Computed values

crystal, symmetry, case, theory, result, observed
AgBiP2Se6, R-3, -, hybrid DFT (HSE06), computed minimum direct energy gap 2.41 eV, "smallest direct gap = 1.67 eV (20 K, micro-thermoreflectance)"
NbSe3, P21/m, -, DFT (r2SCAN), a-axis lattice constant 10.330 Å; b lattice parameter 3.510 Å; c 15.835 Å; unit-cell angle β 109.12 degrees, -
CaI2, P-3m1, -, SCAN, E_f -1.8 eV atom⁻¹, "formation enthalpy = -533.5 kJ/mol (single crystal, 298 K)"
hexagonal GaS, -, -, "vdW-DF3-opt2, Reuss's bound, as under hydrostatic pressure", bulk elastic modulus 30 GPa, bulk modulus = 37 GPa
zinc-blende GaAs, F-43m, -, r2SCAN+D3, E_f -0.4 eV atom⁻¹, formation enthalpy = -17 kcal/mol (298 K)
B2 NiAl, Pm-3m, -, HSE06+D3, cell volume per atom 11 Å³/atom, volume = 11.96 Å³/atom (diffraction)
monoclinic ZrO2, -, -, DFT (LDA), E_f -3.8 eV atom⁻¹, "formation enthalpy = -1080 kJ/mol (monoclinic, 298 K)"
rock salt LaS, -, -, vdW-DF3-opt2, E_f -2.3 eV atom⁻¹, "formation enthalpy = -456 kJ/mol, or -2.363 eV/atom (298 K)"
MnNb2O6, Pbcn, -, B3LYP, computed minimum direct energy gap 4.07 eV, -
Ni2ZrAl, Fm-3m, -, vdW-DF3-opt2, cell volume per atom 14 Å³/atom, -
PbB4O7, Pmn21, -, rVV10, cell volume per atom 9 Å³/atom, "volume = 8.58 Å³/atom (293 K, diffraction)"
ZnCr2O4, Fd-3m, cell and ions relaxed in r2SCAN+U, HISS, computed minimum direct energy gap 5.90 eV, -